Simulation summary

Q: What does r2SCAN meta-GGA give for ZrNb2N3 (P-3m1)?
A: The DOS near EF (about ±0.2 eV) is 0.429 states/eV per atom.

Q: What does PET-OMat-S (machine-learned potential) give for Zr3Si3N8 (P-6) (remark: without LO-TO splitting)?
A: The highest optical phonon frequency at Γ is 923 cm⁻¹.

Q: What does EAM (force field) give for AlCu (P-6m2) (+2.4% isotropic strain within the (0001) plane) (remark: doubtful: it relaxed to a cell whose proportions differ from the given one's by over 8%; without LO-TO splitting)?
A: The highest optical phonon frequency at Γ is 294 cm⁻¹.

Task: estimate the BLYP result for LiBeP (P4/nmm).
Answer: ΔEf -0.64 eV atom⁻¹

Q: What does PBE+U give for Rb4CoNi3F12 (R-3m)?
A: The calculated band gap on the k-point mesh, which may exceed the true gap (0 if below 0.1 eV) is 3.55 eV.

Q: What does GGA-PBEsol give for Ta3Nb3Ga2 (Pmm2)?
A: The calculated density is 11.85 g/cm3, the average nearest-neighbor distance is 2.611 angstrom, the a-axis length is 5.068 angstrom, the unit-cell parameter b is 5.183 angstrom, the length of lattice vector c is 5.125 angstrom and the ⟨d⟩ from the Ga site to its 12 NNs is 2.866 angstrom.

Q: What does PET-OMat-S (machine-learned potential) give for cubic Mg2Sn?
A: The mean atomic volume is 26.3 A^3/atom.
Experimentally, Mg2Sn (Fm-3m) has a volume of 25.73 Å³/atom (diffraction).

Q: What does PBE0@PBE give for rock-salt PbTe (Fm-3m) (+2.4% uniaxial strain along [001], other dimensions held)?
A: The calculated lowest direct bandgap is 1.613 eV.
When unstrained PbTe (rocksalt, Fm-3m) is measured, the smallest direct gap is 0.32 eV (300 K).

Task: estimate the HSE06@PBE result for InGa2AlO6 (R3) (-3% [11-20] uniaxial strain).
Answer: calculated lowest direct bandgap 4.404 eV

Task: estimate the MEAM (force field) result for Mn2FeCo (Pmm2).
Answer: mean atomic volume 11.8 A^3/atom

Q: What does PW91 give for Fe2PtPd (Pmm2) (cell parameters taken from Fe2PtNi)?
A: The DOS near EF (about ±0.4 eV) is 0.824 states/eV per atom, the spin polarization ratio near the Fermi energy is -24.05 % and the maximum site-projected spin moment is 2.905 μ_B.

Q: What does GGA-PBE give for NiAgCo2 (P4mm)?
A: The DOS near EF (about ±0.2 eV) is 1.047 states/eV per atom, the average electron speed at the Fermi level is 2.793 10⁵ m/s, the spin polarization ratio near the Fermi energy is -65.91 %, the maximum site-projected spin moment is 1.703 μ_B, the direction-averaged Drude plasma frequency is 5.974 eV and the free-carrier plasma energy in the ab plane is 6.285 eV.